Calculated properties

AuCu3-type YPd3 by DFT-HSE06 -> volume 17 Å³ per atom [lab value: volume 16.89 Å³/atom (diffraction)]
ScRuP (P-62m) by PET-OMat-S (machine-learned potential) -> volume 15 Å³ per atom
In2AlAs3 (C2221, No. 20), lattice parameters set to In2AlP3 values by HSE12 -> calculated band gap 2.1 eV
Sr2ZnO3 (Pnma, No. 62), +2% isotropic strain within the (100) plane by DFT-r2SCAN -> static dielectric constant 14
Tl3SbSe3 (R3m, No. 160) by PET-OMAD-S (machine-learned potential) -> volume 29 Å³ per atom
Nb5Cr (Cmmm, No. 65), at 10 GPa by DFT-PBEsol -> lowest optical phonon at the zone centre (negative if imaginary) 129.4 cm⁻¹
Cs2NaCdF6 (Fm-3m, No. 225), +2.4% isotropic strain within the (001) plane by PET-MAD-S 1.6 (machine-learned potential) -> energy relative to the unstrained cell 3.464 meV/atom, mean in-plane stress, positive in tension 1.322 GPa
PbCd2SeTe2 (P3m1, No. 156) by DFT-HSE06 (remark: doubtful: it includes the strain energy of another functional's geometry) -> formation energy -0.5 eV per atom
InN, -1.5% isotropic strain within the (10-10) plane by GFN1-xTB (tight binding) -> volume 17 Å³ per atom [lab value: unstrained InN (P63mc): volume 15.39 Å³/atom (diffraction)]
Ta3Cr2 (I4/mmm, No. 139) by DFT (LDA) -> density of states within about 0.2 eV of the Fermi level 1.049 states/eV per atom
Y3LuB4 (Cm, No. 8) by SG4 -> density of states within about 0.4 eV of the Fermi level 0.629 states/eV per atom
YPt2Ag3 (Imm2, No. 44) by DFT (LDA) -> density of states within about 0.2 eV of the Fermi level 0.277 states/eV per atom